Simulation summary

PBEsol run on scandium(III) selenide (R-3), V_Sc^{0} center (site 2 of 3), supercell size: 40 atoms finished: computed largest Eg near the Fermi energy = 0.861 eV, computed HOMO-LUMO gap = 0.000 eV; vs experiment: undoped Sc2Se3 (Fddd): band gap = 2.13 eV
HSE06 run on beta-ferrous sulphate finished: computed largest Eg near the Fermi energy = 4.013 eV, computed HOMO-LUMO gap = 4.013 eV, maximum site-projected spin moment = 3.569 Bohr magnetons; vs experiment: FeSO4 (orthorhombic, Cmcm): ordered moment = 4.1 μB (for Fe, 4.2 K)
HSE06 run on Sr2ZnSb2 (strontium zinc antimonide) (Cmc2_1), Al_Zn center, 1 of 6 replaced finished: computed largest Eg near the Fermi energy = 0.813 eV, computed HOMO-LUMO gap = 0.000 eV
HSE06 run on cadmium orthostannate (Pbam), Zn_Sn center, 1 of 4 replaced finished: computed largest Eg near the Fermi energy = 0.942 eV, computed HOMO-LUMO gap = 0.170 eV, total spin moment per cell = 2 Bohr magnetons, maximum site-projected spin moment = 0.287 Bohr magnetons
HSE06 run on SrLa2O4 (strontium lanthanum oxide) (Fd-3m), P_O center, 1 of 16 replaced finished: computed largest Eg near the Fermi energy = 1.853 eV, computed HOMO-LUMO gap = 1.280 eV, total spin moment per cell = 1 Bohr magnetons
DD-RSH-CAM run on K2NaTlI4 (potassium sodium thallium iodide) (P2/m), O_i^{0} center, supercell size: 32 atoms finished: computed largest Eg near the Fermi energy = 4.665 eV, computed HOMO-LUMO gap = 4.665 eV
OFR2 run on KBa2O6I (R-3) finished: computed largest Eg near the Fermi energy = 3.021 eV, computed HOMO-LUMO gap = 3.021 eV
r²SCAN run on SiO2 (P212121), Fe substituting for Si (site 2 of 2), 1 in 8 finished: computed largest Eg near the Fermi energy = 2.491 eV, computed HOMO-LUMO gap = 0.909 eV; vs experiment: undoped SiO2 (amorphous, fused silica): band gap = 9.0 eV (298 K)
B3LYP run on InAl5N5P (Cm) finished: computed largest Eg near the Fermi energy = 1.320 eV, computed HOMO-LUMO gap = 1.320 eV
HSE06 run on bismuth trisulfide (P-1) finished: computed largest Eg near the Fermi energy = 1.219 eV, computed HOMO-LUMO gap = 1.219 eV; vs experiment: Bi2S3 (orthorhombic, Pnma): band gap = 1.25 eV
HSE12 run on Cu2ZrS3, sheet finished: computed largest Eg near the Fermi energy = 1.910 eV, computed HOMO-LUMO gap = 1.910 eV
LDA run on silver aluminum disulfide (Pna2_1), Cl_S center (site 2 of 2), 1 of 16 replaced finished: computed largest Eg near the Fermi energy = 1.773 eV, computed HOMO-LUMO gap = 0.000 eV; vs experiment: undoped AgAlS2 (I-42d): band gap = 3.19 eV (single crystal, 300 K, thermoreflectance)
B1WC run on VO3 (vanadium oxide) (C2/m) (remark: doubtful: a hybrid seldom loses a moment, so this one has probably kept a false state from its start) finished: computed largest Eg near the Fermi energy = 1.780 eV, computed HOMO-LUMO gap = 1.319 eV, maximum site-projected spin moment = 0.005 Bohr magnetons
PBEsol run on Mg2V2O7 (C2/c) finished: computed largest Eg near the Fermi energy = 3.113 eV, computed HOMO-LUMO gap = 3.113 eV
DSH run on Rb2Na2ThO4 (rubidium sodium thorium oxide) (C2/m), V_O^{0} center (3-fold site), supercell size: 27 atoms finished: computed largest Eg near the Fermi energy = 3.103 eV, computed HOMO-LUMO gap = 1.568 eV
HSE06 run on AgP3O8 (C2/m), Cd_Ag center, 1 of 4 replaced finished: computed largest Eg near the Fermi energy = 3.011 eV, computed HOMO-LUMO gap = 1.255 eV, total spin moment per cell = 1 Bohr magnetons, maximum site-projected spin moment = 0.268 Bohr magnetons
r²SCAN run on wurtzite-derived Zn3MoN4, As_N center (site 2 of 3), 1 of 16 replaced finished: computed largest Eg near the Fermi energy = 1.595 eV, computed HOMO-LUMO gap = 1.595 eV
r²SCAN run on rutile stannic oxide, Na_Sn center, 25% Na doping finished: computed largest Eg near the Fermi energy = 1.044 eV, computed HOMO-LUMO gap = 0.000 eV; vs experiment: undoped SnO2 (rutile, P42/mnm): band gap = 3.8 eV (powder, UV-vis-NIR diffuse reflectance)
HSE06 run on beta′-molybdic oxide, Cu_Mo center (site 2 of 2), 1 of 8 replaced (remark: doubtful: the cell isn't fully relaxed) finished: computed largest Eg near the Fermi energy = 1.774 eV, computed HOMO-LUMO gap = 1.774 eV, total spin moment per cell = 5 Bohr magnetons, maximum site-projected spin moment = 1.254 Bohr magnetons; vs experiment: undoped MoO3 (α, orthorhombic): band gap = 3.0 eV (bulk, approximate value)
SOGGA11-X run on Ba2V3O9 (barium vanadium oxide) (P2_1) finished: computed largest Eg near the Fermi energy = 5.775 eV, computed HOMO-LUMO gap = 5.775 eV, maximum site-projected spin moment = 1.014 Bohr magnetons
DD-r2SCANH run on SrSc2O4 (Cmcm), neutral Sc vacancy, 42-atom cell finished: computed largest Eg near the Fermi energy = 1.915 eV, computed HOMO-LUMO gap = 0.574 eV, total spin moment per cell = 3 Bohr magnetons, maximum site-projected spin moment = 0.863 Bohr magnetons
evGW0@PBEsol run on β-Al2TiO5 (Cmcm), Pd substituting for Ti, 1 in 6 finished: computed largest Eg near the Fermi energy = 3.760 eV, computed HOMO-LUMO gap = 3.760 eV
HSE06 run on chalcopyrite CuBSe2, Pd_Cu center, 25% Pd doping (remark: doubtful) finished: computed largest Eg near the Fermi energy = 0.817 eV
CAM-B3LYP run on Cs2Li3GaO4 (cesium lithium gallium oxide) (Ibam), N_O center, 1 of 16 replaced finished: computed largest Eg near the Fermi energy = 5.923 eV, computed HOMO-LUMO gap = 5.923 eV, total spin moment per cell = 1 Bohr magnetons, maximum site-projected spin moment = 0.569 Bohr magnetons
r²SCAN run on molybdenum dinitride (P-6m2) finished: computed largest Eg near the Fermi energy = 1.039 eV, computed HOMO-LUMO gap = 1.039 eV
r2SCAN+rVV10 run on TeP2O6F2 (P-3), O_i^{0} center, supercell size: 33 atoms finished: computed largest Eg near the Fermi energy = 3.940 eV, computed HOMO-LUMO gap = 3.940 eV
DD-RSH-CAM run on MgCd5STe5 (P3m1) finished: computed largest Eg near the Fermi energy = 1.865 eV, computed HOMO-LUMO gap = 1.865 eV
DD-r2SCANH run on ScAg2ZnF7 (scandium silver zinc fluoride) (Imm2), Cd_Zn center, 1 of 4 replaced finished: computed largest Eg near the Fermi energy = 6.359 eV, computed HOMO-LUMO gap = 6.359 eV
PBEsol run on Cd8S2Se5Te (Cm), V_Se^{0} center (site 5 of 5), supercell size: 32 atoms finished: computed largest Eg near the Fermi energy = 0.632 eV, computed HOMO-LUMO gap = 0.632 eV
PBE0 run on Si3As4 (P-43m), V_Si^{0} center, supercell size: 28 atoms finished: computed largest Eg near the Fermi energy = 1.670 eV, computed HOMO-LUMO gap = 1.670 eV
HSE06 run on Sn2F3Cl (P213), Se substituting for Cl, 1 in 4 finished: computed largest Eg near the Fermi energy = 3.146 eV, computed HOMO-LUMO gap = 0.000 eV, total spin moment per cell = 1 Bohr magnetons, maximum site-projected spin moment = 0.355 Bohr magnetons
r²SCAN run on In4PAs3 (Pm) finished: computed largest Eg near the Fermi energy = 0.335 eV, computed HOMO-LUMO gap = 0.335 eV